[MACE-MPA-0 (machine-learned potential)] LaLuFe2O6 (space group #155) (remark: without LO-TO splitting): highest zone-center phonon frequency = 520 cm-1
[EAM (force field)] Ti3CuAl2 (space group #10) (remark: without LO-TO splitting): highest zone-center phonon frequency = 314 cm-1
[DFT-LDA] Tl2IBr (space group P4/mmm) (remark: without LO-TO splitting): highest zone-center phonon frequency = 85 cm-1
[GGA-PBE] CrSi2 (space group P6422), +2.4% uniaxial strain along [0001], other dimensions held (remark: without LO-TO splitting): highest zone-center phonon frequency = 444 cm-1; vs experiment: unstrained CrSi2 (P6422): highest zone-centre phonon 456 cm⁻¹ (single crystal, 295 K, circularly polarised Raman)
[SevenNet-l3i5 (machine-learned potential)] Mg2SSe (space group #186) (remark: without LO-TO splitting): highest zone-center phonon frequency = 368 cm-1
[SevenNet-l3i5 (machine-learned potential)] Cu3Au-type MnPt3, at a pressure of 6 GPa (remark: without LO-TO splitting): highest zone-center phonon frequency = 210 cm-1
[GGA-PBE] L10 NiCu (space group #123), +4.5% equibiaxial strain in (100) (remark: without LO-TO splitting): highest zone-center phonon frequency = 226 cm-1
[GFN1-xTB (tight binding)] W2Mo2SeS7 (space group #8) (remark: without LO-TO splitting): highest zone-center phonon frequency = 433 cm-1